Measurements on AgAlO2 (Pna21) find a band gap of 2.83 eV. According to evGW0@PBEsol, AgAlO2 [Pna21] has a calculated electronic band gap of 2.41 eV.

According to DFT (PBEsol), CoCu2Sn2 [P-6m2] has a bulk elastic modulus of 129 GPa.

At the DFT (PBEsol) level, Ca3Ag2Ga [P4/mmm] shows a calculated electronic band gap of 0.00 eV.

According to PET-OMAD-S (machine-learned potential), Ga2AlPN2 [Imm2] has an elastic-constant Debye temperature TD of 527.5 K.